Calculated properties

PBEsol run on Al1 Ga1 In1 P3 in P3m1 finished: bulk modulus = 78 GPa
MACE-MPA-0 (machine-learned potential) run on Ag1 Cu2 Ni1 in R3m finished: bulk modulus = 125 GPa
Stillinger-Weber (force field) run on HgZn7S6Se2 in Cm finished: bulk modulus = 83 GPa
PBE run on C2 Si1 Ti1 in P-4m2 finished: bulk modulus = 180 GPa
MACE-MPA-0+D3(BJ) (machine-learned potential) run on Ga2 In1 N3 in Imm2 finished: bulk modulus = 147 GPa
MACE-MPA-0+D3(BJ) (machine-learned potential) run on Ga2Al2GeO8 in C2/m finished: bulk modulus = 154 GPa
GFN1-xTB (tight binding) run on Al3 As1 In3 P5 in Pmm2 finished: bulk modulus = 68 GPa
MACE-MPA-0 (machine-learned potential) run on Br12 Cs4 Ge1 Pb3 in Im-3m finished: bulk modulus = 21 GPa
LDA run on simple cubic Bi finished: bulk modulus = 58 GPa [observed: Bi (I, R-3m): bulk modulus = 31.5 GPa]
SevenNet-0 (machine-learned potential) run on Mg1 Se3 Zn2 in Pmm2 finished: bulk modulus = 53 GPa
PBEsol run on Mg2 Sc1 Ta1 in Pmm2 finished: bulk modulus = 74 GPa
MACE-MPA-0+D3(BJ) (machine-learned potential) run on NbN in I41md finished: bulk modulus = 399 GPa [observed: NbN (hexagonal epsilon, P63/mmc): bulk modulus = 373 GPa (ceramic, 300 K, ultrasonic measurements)]